(010) O₄TiV surface [Cmmm], 9.8 Å thick film by GGA-PBEsol -> work function φ 5.3 eV
(112̄0) NiAs-type aluminum arsenide surface, 3.7 Å thick film by GGA-PBE (remark: doubtful) -> work function φ 5.6 eV
(001) Hf₂N₃Nb surface [Immm], 4.7 Å thick film by GGA-PBEsol -> work function φ 3.8 eV
(112̄0) CoRh surface [P6̄m2], 7.9 Å thick film by GGA-PBEsol -> work function φ 4.5 eV
umangite (Cu₃Se₂), (100) slab, 12.5 Å thick film by vdW-DF-C09 -> work function φ 5.6 eV
Fe2SSe [P4mm], sheet, 3 layers by rev-vdW-DF2 (remark: doubtful) -> work function φ 5.0 eV
β-Sn [I41/amd], (101) surface, 22.7 Å film by LDA -> work function φ 4.4 eV [measured: Sn (I41/amd): work function = 4.39 eV (approximate, photoelectric threshold)]
NbZn3, (111) film, about 9 Å thick, with Ag for the outermost Zn by LDA -> work function φ 4.6 eV
Na₃Sn, film, in (100) orientation,, ca. 10 Å thick, outermost sodium exchanged for lanthanum by r2SCAN+D3(BJ)+SOC -> work function φ 2.9 eV
iridium, film, in (111) orientation,, ca. 11 Å thick, outermost iridium exchanged for rhodium by r²SCAN -> work function φ 5.1 eV
(100) AlCuNi surface [I4mm], 5.8 Å thick film by GGA-PBE -> work function φ 4.4 eV
1T-titanium ditelluride, 2D slab, 3 layers thick by LDA -> work function φ 5.1 eV [measured: TiTe2 (1T-CdI2 type, P-3m1): work function = 5.5 eV ((001) face, very-low-energy electron diffraction)]
ZrTiN2 [R-3m], (10-10) surface, 5.4 Å film by GGA-PBE -> work function φ 3.8 eV
δ-WN [P-6m2], (11-20) surface, 14.4 Å film by GGA-PBE -> work function φ 4.5 eV [measured: WN (phase not stated): work function = 5 eV]
(010) N₃Ti₂Zr surface [Immm], 4.4 Å thick film by GGA-PBE -> work function φ 2.6 eV
hcp Pt [P63/mmc], (11-20) surface, 5.5 Å film by GGA-PBE -> work function φ 5.6 eV [measured: Pt (Fm-3m): work function = 5.36 eV (average over surfaces)]
(0001) AuMg₃ surface [P6₃/mmc], 17.2 Å thick film by GGA-PBE -> work function φ 3.3 eV
(101̄0) LaY surface [P6₃/mmc], 9.6 Å thick film by GGA-PBEsol -> work function φ 3.3 eV
Co, (0001) film, about 8 Å thick, with Cu for the outermost Co by GGA-PBEsol -> work function φ 5.1 eV
NbSe₄W [Cm], 2D slab, 1-layer slab by r²SCAN -> work function φ 5.5 eV
(010) orthorhombic molybdenum nickel boride surface, 6.7 Å thick film by GGA-PBE -> work function φ 5.1 eV
(110) rock-salt lead(II) sulfide surface, 10.4 Å thick film by LDA -> work function φ 4.4 eV [measured: PbS (Fm-3m): work function = 4.8 eV]
L12 TaCo3 [Pm-3m], (111) surface, 6.2 Å film by WC -> work function φ 5.1 eV
antimony sulfide, Cd dopant on a Sb site (Cd_Sb) (5-fold site) in a sheet, doped with 12.5% cadmium by GGA-PBE (remark: doubtful) -> work function φ 5.5 eV